Crystal; Space group; System; observed; Functional; Remark; Result
ZrC2; I41/amd, #141; -; -; revTPSS; -; density of states within about 0.2 eV of the Fermi energy 0.597 states/eV per atom
diamond-cubic Ge; Fd-3m, #227; -; volume = 22.64 Å³/atom (298 K, diffraction); SevenNet-l3i5 (machine-learned potential); -; mean atomic volume 23.8 A^3/atom
HfSiC2; R3m, #160; -; -; DFT-LDA; doubtful; mh* (harmonic average over directions) 1.098 m0
ordered W0.5Mo0.5Se0.5S0.5Te; P3m1, #156; -; -; rev-vdW-DF2; -; computed bandgap energy 0.52 eV
TiTaC; Imma, #74; +2.25% biaxial strain in the (001) plane; -; AM05; doubtful: the average over energy may be far from the value at the Fermi level itself, and can even change the other way; density of states within about 0.4 eV of the Fermi energy 0.600 states/eV per atom
WC-type NbN; -; -; volume = 10.44 Å³/atom (diffraction); LAK; -; mean atomic volume 11.4 A^3/atom
CdHgZn3S5; R3m; -0.75% biaxial strain in the (11-20) plane; -; DFT (PBEsol); -; mean atomic volume 21.3 A^3/atom
alpha-Si3N4; P31c; -3% biaxial strain in the (0001) plane, other dimensions held; unstrained Si3N4 (P31c): optical gap = 5.6 eV (powder, diffuse reflectance edge); DFT (PBE); -; computed min. direct gap 5.234 eV
RbAlSiO4; P63, #173; -; -; DFT (PBE); -; mean atomic volume 15.7 A^3/atom
rocksalt TiC; -; -; volume = 10.13 Å³/atom (diffraction); r2SCAN meta-GGA; -; mean atomic volume 10.2 A^3/atom
wurtzite CuCl; -; -1% uniaxial strain along [1-100]; unstrained CuCl (γ, F-43m): band gap = 3.39 eV; DFT (PBE); -; computed min. direct gap 0.543 eV
ordered AlP0.75As0.25; Cm, #8; +1.2% biaxial strain in the (001) plane; -; GW (G0W0 from PBE); -; computed bandgap energy 2.13 eV
CsV3SbO9; Pmn21, #31; -; -; PBE+U; -; net magnetic moment μ 0.21 μ_B/atom
AgO; P42/mmc, #131; -; -; DFT-LDA; -; "density of states within about 0.2 eV of the Fermi energy 0.441 states/eV per atom; Fermi-surface average of vF 3.582 10⁵ m/s"
Li2S; Fm-3m, #225; on the lattice of Li2Se; -; PBE0; -; computed bandgap energy 5.15 eV
RbAg3BrICl2; P4/mmm, #123; -; -; DFT (PBEsol); doubtful; mh* (harmonic average over directions) 0.436 m0
ScTaO4; Cmmm, #65; -; -; r2SCAN meta-GGA; -; mean atomic volume 11.9 A^3/atom
h-BN; P63/mmc, #194; +3% uniaxial strain along [0001], other dimensions held; -; GLLB-SC; -; effective mass of electrons 0.73 m0
Er12Mn5Pb; Immm, #71; -; -; DFT (PBE); -; mean atomic volume 24.5 A^3/atom
ZrSi7C8; P3m1, #156; -; -; PET-OMat-S (machine-learned potential); without LO-TO splitting; top zone-centre optical mode 893 cm-1
HfZr2TiO8; Pm; -; -; DFT (PBE); -; mh* (harmonic average over directions) 2.990 m0
ordered Sc0.5Al0.5N; P3m1, #156; -; -; HSE06 hybrid DFT; -; computed min. direct gap 4.525 eV
LaYRu4Sb4; C2/m, #12; +1.5% uniaxial strain along [001]; -; DFT (PBE); -; mean atomic volume 21.9 A^3/atom
LiCdC12; P6/mmm, #191; -; -; DFT (PBEsol); -; formation energy from the elements 0.03 eV atom⁻¹
TaNbC2; P-6m2; at 10 GPa; -; DFT (PBE); -; dilatation ΔV/V -3.721 %
ordered GaAs0.8Sb0.2; Cm, #8; +4.5% uniaxial strain along [010]; -; DFT (PBEsol); -; "distance from Sb to its farthest first-shell neighbor 2.630 Å; mean transverse strain ε_trans -1.108 %"
Ta2NbWRu4; P4mm, #99; -; -; PET-MAD-S 1.6 (machine-learned potential); -; bulk modulus B0 213 GPa
KMgYN2; P-4m2; -; -; DFT-LDA; -; formation energy from the elements -0.88 eV atom⁻¹
GaAlO3; Cm, #8; -; -; DFT (PBE); -; mean atomic volume 10.3 A^3/atom
TiO2; Pnma, #62; +3% biaxial strain in the (010) plane; unstrained TiO2 (P42/mnm): volume = 10.39 Å³/atom (diffraction); MACE-MPA-0 (machine-learned potential); doubtful; mean atomic volume 17.9 A^3/atom
Ba2TiSnO6; P4/mmm, #123; +1.5% biaxial strain in the (110) plane; -; DFT (PBEsol); -; mean atomic volume 13.7 A^3/atom
SnHfSiO6; P2, #3; -; -; HSE06@PBE; -; computed min. direct gap 5.116 eV